First-principles data

1. ordered Si<sub>1.5</sub>Ge<sub>0.5</sub>C (space group Pmm2, orthorhombic), biaxial ε<sub>∥</sub> = +1.6%, (010) plane: PBEsol (remark: doubtful: the k-mesh, or the interpolation on it, may be too coarse) lattice parameter along the a axis 3.138 angstrom, lattice constant b 10.46 angstrom, unit-cell edge length c 4.883 angstrom, volumetric mass density 3.750 g cm⁻³, mean NN distance 1.994 angstrom, shortest bond length from Ge to its first coordination sphere 2.315 angstrom
2. Y<sub>2</sub>ScInN<sub>4</sub> (space group Cm, monoclinic), biaxial ε<sub>∥</sub> = +1%, (001) plane: PBEsol cell volume per atom 13.3 Å^3/atom
3. bismuth phosphate (space group Cmcm, orthorhombic): PBE+D3 CBM effective mass 0.56 m₀
4. Li<sub>2</sub>NbBiO<sub>6</sub> (space group R3, rhombohedral), under biaxial strain of -1.5% in the (0001) plane, other dimensions fixed: PBE harmonic mean of the directional hole effective masses 2.070 m₀
5. La<sub>2</sub>Au<sub>2</sub>GeIn (space group P3m1, trigonal), uniaxially strained by +3% along [1-100]: r2SCAN average transverse strain -1.255 %
6. La2ScAlO6 (space group P4/mmm): r2SCAN E<sub>form</sub> -3.62 eV atom⁻¹
7. boron nitride (space group Fmm2, orthorhombic), uniaxially strained by -1% along [010]: rev-vdW-DF2 strain energy 0.187 meV per atom, uniaxial stress (tension positive) -0.381 GPa
8. matlockite-type BaFCl (space group P4/nmm), at 1.5 GPa: HSE06@PBE calculated smallest direct gap 6.821 eV
9. TiMoN (space group Imma, orthorhombic): PBE volumetric mass density 7.196 g cm⁻³, mean NN distance 2.044 angstrom
10. Ti4MoAl3 (space group Cm), -3% biaxial strain in the (100) plane: r2SCAN longest center-to-vertex distance in the Ti coordination polyhedron 3.175 angstrom, lattice strain Δd/d<sub>0</sub> of the (100) planes 3.531 %
11. Cr<sub>2</sub>RhP<sub>2</sub>O<sub>10</sub> (space group P2<sub>1</sub>/c, monoclinic): PBE+U magnetization M 0.33 Bohr magnetons per atom
12. Y<sub>3</sub>NiSi<sub>2</sub> (space group Pnma, orthorhombic): PBE E<sub>form</sub> -0.77 eV atom⁻¹
13. TiReFeNi (space group P4mm, tetragonal): PBE magnetization M 0.36 Bohr magnetons per atom
14. Ta<sub>4</sub>B<sub>3</sub> (space group R3m, rhombohedral): WC (remark: doubtful: it includes the strain energy of another functional's geometry) E<sub>form</sub> -0.51 eV atom⁻¹
15. HfO2 (space group P42/nmc): LDA lowest zone-center optical phonon frequency (negative if imaginary) 109.3 cm-1
16. In2GaSe3 (space group C2/m), -3% biaxial strain in the (001) plane: PBE+D3(BJ) strain energy 9.051 meV per atom, average in-plane stress (tensile positive) -1.905 GPa
17. RbCaBr<sub>2</sub>I (space group Pmma, orthorhombic), uniaxially strained by +2.4% along [001]: LDA (remark: doubtful) harmonic mean of the directional hole effective masses 0.998 m₀
18. CaGa<sub>2</sub>GeO<sub>6</sub> (space group R-3, rhombohedral), at 3 GPa: HSE06@PBE calculated band gap 5.54 eV
19. In<sub>4</sub>Ga<sub>4</sub>P<sub>5</sub>As<sub>3</sub> (space group Cm, monoclinic), uniaxially strained by +1.6% along [010]: PBE+D3(BJ) CBM effective mass 0.05 m₀
20. In<sub>2</sub>Ga<sub>5</sub>P<sub>7</sub> (space group R3m, rhombohedral), +4.5% strain along the [1-100] axis, no transverse cell relaxation: PBEsol mean NN distance 2.395 angstrom, shortest bond length from In to its first coordination sphere 2.503 angstrom, longest center-to-vertex distance in the In coordination polyhedron 2.560 angstrom
21. Al<sub>6</sub>AsSb<sub>5</sub> (space group Cm, monoclinic): PET-MAD-S 1.6 (machine-learned potential) lowest zone-center optical phonon frequency (negative if imaginary) 48.72 cm-1
22. iridium oxide (space group P4<sub>2</sub>/mnm, tetragonal), under biaxial strain of -2.25% in the (001) plane, other dimensions fixed: PBEsol D(E) averaged from about 0.2 eV below to about 0.2 eV above E<sub>F</sub> 0.440 states/eV per atom, strain energy 22.89 meV per atom, average in-plane stress (tensile positive) -15.66 GPa
23. NbCoB2 (space group Pnma): PBE lattice parameter along the a axis 5.969 angstrom, lattice constant b 3.158 angstrom, unit-cell edge length c 8.197 angstrom [experiment: a = 6.057, b = 3.127, c = 8.215 Å (diffraction, on the paper's own axes)]
24. fluorite calcium fluoride, uniaxially strained by -1% along [001]: PBE volumetric mass density 3.108 g cm⁻³, mean NN distance 2.384 angstrom, shortest bond length from Ca to its first coordination sphere 2.384 angstrom, longest center-to-vertex distance in the Ca coordination polyhedron 2.384 angstrom, average transverse strain 0.213 % [experiment: unstrained CaF2 (Fm-3m): density = 3.18 g/cm³ (natural)]